[HSE06@PBE] orthorhombic GeS, 2D slab, 2-layer-thick film: electron affinity = 3.18 eV; vs measured: GeS (Pnma): electron affinity 4.11 eV (photoemission ionisation energy minus band gap)
[DFT (LDA)] Sb2Te3 (space group No. 166), 2D slab, 2-layer-thick film: electron affinity = 4.32 eV
[DFT (LDA)] SnPbSeTe (space group P4/nmm), (100) surface, 4.4 Å film: electron affinity = 3.71 eV
[WC] AlTlPAs (space group No. 156), (11-20) face, slab thickness = 8.2 Å: electron affinity = 4.10 eV
[DFT-PBE] Sn2CGe (space group No. 160), (11-20) face, slab thickness = 3.9 Å: electron affinity = 3.91 eV
[HSEsol] 3R-MoSe2, 2D slab, 1-layer: electron affinity = 3.67 eV
[DFT-PBEsol] CdPbSeTe (space group No. 160), (11-20) face, slab thickness = 8.5 Å: electron affinity = 3.97 eV
[DFT (r2SCAN)] layered hexagonal AlN, (10-10) face, slab thickness = 11.4 Å: electron affinity = 2.44 eV; vs measured: AlN (phase not stated): electron affinity 1.9 eV (clean surface, approximate)
[HSEsol] rocksalt YbS (space group No. 225), (0 0 1) face, slab thickness = 14.1 Å (remark: 4f levels left out): electron affinity = 2.90 eV
[DFT-PBE] ordered Mg0.5Zn0.5Se (space group No. 156), (11-20) face, slab thickness = 10.4 Å: electron affinity = 3.74 eV
[DFT-PBE] ordered Mg0.75Zn0.25O (space group No. 166), (11-20) face, slab thickness = 4.5 Å: electron affinity = 3.74 eV
[r2SCAN+D3(BJ)] Al2SeS (space group P3m1), sheet, 1 layer: electron affinity = 3.91 eV
[DFT-PBEsol] CdTe, slab model of the (110) surface, ca. 9 Å thick: electron affinity = 4.01 eV
[DFT-PBEsol] ordered PbS0.75Se0.25 (space group No. 166), (11-20) face, slab thickness = 4.2 Å: electron affinity = 3.15 eV
[revPBE+D3(BJ)] CuAgS (space group No. 63), (1 0 0) face, slab thickness = 7.8 Å: electron affinity = 3.83 eV
[DFT-PBEsol] ordered PbTe0.5S0.5 (space group No. 166), (11-20) face, slab thickness = 8.7 Å: electron affinity = 3.69 eV